DFT results

Crystal  Symmetry  Case  experiment  Method  Remark  Result
SiGe7  P-43m  -  -  revTPSS  -  volume 21 Å³ per atom
TiAlO3  R3c  uniaxial strain ∥ [1-100]: +1%  -  SevenNet-l3i5 (machine-learned potential)  -  volume 10 Å³ per atom
ordered MoSe0.5Te1.5  P-6m2  -  -  r²SCAN  doubtful  hole mass (harmonic mean over directions) 1.448 m_e
NaLaHf2O6  I-42m  -1% uniaxial strain along [001]  -  GGA-PBEsol  -  mean transverse strain 0.269 %
stannite Cu2MnSnS4  I-42m  -  ordered moment = 4.28 μB (for Mn, at 2 K, by neutron diffraction, on a single crystal)  PBE+U  -  largest spin moment on one atom 4.393 μB
PdNi3SiGe3  Pm  -  -  MACE-MPA-0 (machine-learned potential)  -  volume 14 Å³ per atom
ZrTaSiGe  Pmmm  at 12 GPa  -  LDA  -  density of states within about 0.2 eV of the Fermi level 0.429 states/eV per atom
ordered Sn0.125Si0.875  Pmm2  -  -  HSE  -  computed band gap 0.8 eV
HfZrGe2O8  I-4  (100) in-plane biaxial strain of +0.75%  -  GGA-PBEsol  -  volume 10 Å³ per atom
La2ScAl3O9  Cmmm  -  -  GGA-PBE  -  density 5.733 g/cm³; mean distance to the nearest neighbour 2.013 Å; lattice constant a 5.317 Å; lattice constant b 15.88 Å; lattice constant c 3.757 Å; mean distance from the Sc site to its 12 nearest neighbours 2.610 Å
Al2O3  R3m  uniaxial strain ∥ [0001]: +1.2%  unstrained Al2O3 (corundum, R-3c): highest zone-centre phonon = 751 cm⁻¹ (ceramic, Raman backscattering)  PET-MAD-S 1.6+D3(BJ) (machine-learned potential)  without LO-TO splitting  highest zone-center phonon frequency 883 cm⁻¹
TaNbO5  P2_1/m  uniaxial strain ∥ [010]: -3.6%  -  GGA-PBEsol  -  lattice constant a 3.913 Å; lattice constant b 3.694 Å; lattice constant c 13.22 Å; density 6.151 g/cm³; mean distance to the nearest neighbour 1.874 Å; shortest distance from Ta to its first shell of neighbours 1.865 Å
GaSBr  Pmmn  -  -  HSE03  -  computed smallest direct gap 2.120 eV
Be  P63/mmc  -  volume = 8.11 Å³/atom (diffraction)  r²SCAN  -  volume 8 Å³ per atom
ThGe2  I4_1/amd  (001) in-plane biaxial strain of -2.25%  -  r²SCAN  -  volume 23 Å³ per atom
Li4Co3WO8  R-3m  -  -  PBE+U  -  net magnetic moment 0.6 μB per atom
TiO2  Fd-3m  +3% biaxial strain in the (001) plane  -  GFN1-xTB (tight binding)  -  energy relative to the unstrained cell 6.586 meV/atom; mean in-plane stress, positive in tension 1.658 GPa
In2AlNAs2  P3m1  at 4.5 GPa  -  GGA-PBE  -  density of states within about 0.2 eV of the Fermi level 0.167 states/eV per atom
IrPdNiSi6  Imm2  -  -  GGA-PBEsol  -  density of states within about 0.2 eV of the Fermi level 0.190 states/eV per atom
LiPtGa2  Fm-3m  -  volume = 13.87 Å³/atom (diffraction)  GGA-PBEsol  -  volume 14 Å³ per atom
B2 ScAl  Pm-3m  -  a = 3.45 Å (CsCl type, 298 K)  GGA-PBEsol  -  density 3.189 g/cm³; mean distance to the nearest neighbour 2.898 Å; lattice constant a 3.346 Å; mean distance from the Al site to its 8 nearest neighbours 2.898 Å
TiSiO4  Ima2  -  -  GGA-PBEsol  -  mean electron effective mass 4.83 electron masses
NaLaAg2Zn2  Cm  uniaxial strain ∥ [010]: -1.6%  -  GGA-PBE  -  volume 22 Å³ per atom
NiIr2  Immm  -  -  GGA-PBEsol  -  density of states within about 0.2 eV of the Fermi level 1.101 states/eV per atom; mean Fermi velocity 3.719 10⁵ m/s
SnZnSe2  P3m1  -  -  PET-OMat-S (machine-learned potential)  -  volume 31 Å³ per atom
Y2ScInN4  I4/mmm  +1% biaxial strain in the (110) plane  -  PBE0  -  computed band gap 1.8 eV
Rb3MgCo2F9  P4/mmm  -  -  PBE+U  -  net magnetic moment 0.0 μB per atom
MnCoPt4Al2  R-3m  at 5 GPa  -  GGA-PBEsol  -  volume 14 Å³ per atom
V2WMoS8  Pmm2  +1.5% (010) biaxial strain, out-of-plane dimension fixed  -  PBE+D3(BJ)  -  mean distance to the nearest neighbour 2.368 Å; shortest distance from Mo to its first shell of neighbours 2.396 Å; longest distance from Mo to its first shell of neighbours 2.400 Å
ZnSn3O4  P4mm  -  -  LDA  -  mean electron effective mass 0.55 electron masses
In4TeSe2S  P3m1  -  -  HSE06@PBE  -  computed band gap 0.9 eV
CsFeRhF6  Imma  -  -  r²SCAN  -  largest spin moment on one atom 3.830 μB